First-principles data

| Formula | Symmetry | System | expt. | Functional | Result |
|---|---|---|---|---|---|
| MgCd$_{2}$Zn$_{3}$O$_{6}$ | P3m1 | - | - | r²SCAN+D3(BJ)-ATM | reciprocal of the direction-averaged inverse hole effective mass 0.581 m_0 |
| Rb$_{4}$NaH$_{5}$ | R-3m | - | - | PET-MAD-S 1.6+D3(BJ) (machine-learned potential) | Hill-averaged shear modulus G$_{H}$ 8.51 GPa; Hill-averaged Young's modulus 21.25 GPa; stiffness matrix element C11 20.89 GPa; stiffness matrix element C12 9.95 GPa; stiffness matrix element C13 9.80 GPa; stiffness matrix element C33 26.57 GPa |
| AgInTe$_{2}$ | R-3m | - | AgInTe2 (I-42d): bulk modulus 34.01 GPa (powder) | PET-OMAD-S (machine-learned potential) | bulk modulus B 55 GPa |
| Ta$_{4}$GeSi$_{7}$ | Pmm2 | on the lattice of W4GeSi7 | - | r2SCAN | total EPC strength λ 0.265; electron mean free path λ (300 K) 15.45 nm |
| MgZnSi$_{2}$Sb$_{4}$ | I-4 | - | - | LDA | reciprocal of the direction-averaged inverse hole effective mass 0.121 m_0 |
| HfV$_{3}$C$_{4}$ | Pm-3m | - | - | PBEsol | volume per atom 9.7 Å³/atom |
| NaIrSe$_{2}$ | P-3m1 | - | - | r2SCAN | reciprocal of the direction-averaged inverse hole effective mass 0.954 m_0 |
| Li$_{3}$N | Pm-3m | +2% uniaxial strain along [001] | unstrained Li3N (P6/mmm): band gap 2.2 eV (300 K) | BEEF-vdW | calculated E$_{gap}$ 0.94 eV |